Mg$_{2}$SnSiO$_{6}$ (space group R3), +1.5% equibiaxial strain in (10-10) by MACE-MPA-0+D3(BJ) (machine-learned potential) -> strain energy per atom 4.337 meV per atom, mean in-plane stress σ$_{∥}$ (positive = tensile) 4.444 GPa
TiF$_{3}$ (space group R-3c), at the lattice parameters of InF$_{3}$ by PBEsol -> mean nearest-neighbour distance 1.971 Å, average nearest-neighbor distance at the 6-coordinate Ti site 1.971 Å
Pd$_{5}$Ni$_{3}$ (space group Cmm2) by EAM (force field) -> mean atomic volume 13.6 Å³/atom
Sr$_{3}$HfSnO$_{7}$ (space group I4mm) by PBEsol -> electron band mass 0.43 m₀
WMoS$_{2}$Se$_{2}$ (space group P-6m2), -4.5% (0001) biaxial strain, out-of-plane dimension fixed by PBE+D3(BJ) -> static dielectric constant 14.3
cubic ScN, -1.5% equibiaxial strain in (001) by PBE -> mean atomic volume 11.2 Å³/atom [observed: unstrained ScN (Fm-3m): volume 10.94 Å³/atom (diffraction)]
NbAl (space group Cmme), on the lattice of WAl by optB86b-vdW -> calculated bandgap 0.00 eV
fcc Ir (space group Fm-3m) by LDA -> K$_{0}$ 406 GPa [observed: bulk modulus 358 GPa (298 K)]
Ga$_{4}$Al$_{4}$P$_{3}$As$_{5}$ (space group Pm), uniaxial strain ∥ [010]: -0.8% by r2SCAN -> orientationally averaged effective hole mass (harmonic average) 0.275 m₀
PbAs$_{2}$O$_{6}$ (space group P-31m) by MACE-MPA-0 (machine-learned potential) -> K$_{0}$ 104 GPa
Ti$_{2}$CrN$_{3}$ (space group P-3m1), uniaxial strain ∥ [0001]: +3% by PBE -> average lateral strain -0.673 %
In3N2Sb (space group I-4m2) by PBEsol -> average DOS within approximately ±0.2 eV of the Fermi level 0.307 states/eV per atom, isotropic shear modulus μ (Hill approximation) 6.98 GPa, E$_{VRH}$ 20.36 GPa, C$_{11}$ 95.29 GPa, C$_{12}$ 76.66 GPa, C$_{13}$ 77.76 GPa
ZnGaAlO$_{4}$ (space group Imma), -1.2% equibiaxial strain in (001) by PBEsol -> mean atomic volume 9.8 Å³/atom
B20 NiSi (space group P2$_{1}$3), uniaxial strain ∥ [001]: -1.2% by optB88-vdW -> average DOS within approximately ±0.2 eV of the Fermi level 0.324 states/eV per atom
Bi$_{2}$Se$_{2}$Te, atomically thin sheet, under an in-plane biaxial strain of +0.75% by PBEsol+D3(BJ) -> calculated bandgap 1.14 eV
NaHHf$_{2}$O$_{5}$ (space group Cm) by HSEsol -> calculated bandgap 4.33 eV
AlPO$_{4}$ (space group I-4), -0.75% equibiaxial strain in (001) by LDA (remark: doubtful) -> orientationally averaged effective hole mass (harmonic average) 7.909 m₀
B19 TiPd by optB88-vdW -> mean atomic volume 15.7 Å³/atom [observed: TiPd (Pm-3m): volume 16.08 Å³/atom (diffraction)]
In2GaSb3 (space group Imm2), +1.2% uniaxial strain along [100] by PBEsol -> mean atomic volume 32.7 Å³/atom
Fe2CoNiB2 (space group Cm) by PBEsol -> mean atomic volume 8.6 Å³/atom
TaSiC$_{2}$ (space group P6$_{3}$mc), +3.6% equibiaxial strain in (0001) by SevenNet-0 (machine-learned potential) (remark: doubtful: it relaxed to a cell whose proportions differ from the given one's by over 8%) -> mean atomic volume 12.3 Å³/atom
TaNbC2 (space group Cm) by PBEsol -> average DOS within approximately ±0.4 eV of the Fermi level 0.335 states/eV per atom
Pb2SnTiO6 (space group P4/mmm) by RPBE -> calculated minimum direct energy gap 1.921 eV
CrPd$_{3}$ (space group R-3m) by vdW-DF (remark: not the ground state) -> calculated bandgap 0.00 eV
Pb$_{2}$ZnV$_{2}$O$_{8}$ (space group Cmce) by PBE+U -> enthalpy of formation -2.00 eV per atom
AlPS$_{4}$ (space group P-42c), +3% equibiaxial strain in (001) by rev-vdW-DF2 (remark: without LO-TO splitting) -> top zone-centre optical mode 554 1/cm
In$_{3}$Al$_{3}$N$_{4}$As$_{2}$ (space group P3m1) by LDA -> enthalpy of formation -0.40 eV per atom
BGaAlP3 (space group Imm2) by PET-MAD-S 1.6 (machine-learned potential) -> isotropic shear modulus μ (Hill approximation) 68.57 GPa, E$_{VRH}$ 167.8 GPa, ν$_{VRH}$ 0.224, estimated Vickers hardness (empirical correlation) 10.35 GPa, v$_{L}$ (polycrystal) 7.739 km s⁻¹, S-wave velocity of the polycrystalline material 4.617 km s⁻¹
Pb3SnTe4 (space group P4/mmm), +2.4% biaxial strain in the (001) plane, other dimensions held by PBE -> electron band mass 0.14 m₀
Ga$_{4}$AlN$_{5}$ (space group I-4m2), -1.5% equibiaxial strain in (100) by PBE -> calculated minimum direct energy gap 2.005 eV [observed: Al0.2Ga0.8N (alloy, P63mc): band gap 3.81 eV (film, photoluminescence peak)]
ScFe$_{5}$ (space group P6/mmm) by PBE -> net spin moment 1.52 μ_B/atom
SrLuCuS$_{3}$ (space group Cmcm), +1.5% equibiaxial strain in (001) by r2SCAN -> mean atomic volume 21.6 Å³/atom [observed: unstrained SrLuCuS3 (Cmcm): volume 21.15 Å³/atom (298 K, diffraction)]